First-principles data

NiHfW₃O₁₂ (space group R-3, #148)
functional: HSE06 hybrid DFT
atomic volume: 18.7 Å³ per atom

ZnTa₂O₆ (zinc tantalate) (space group P4₂/mnm, #136)
functional: r2SCANh
atomic volume: 11.4 Å³ per atom
observed: ZnTa2O6 (Pbcn): volume 11.32 Å³/atom (diffraction)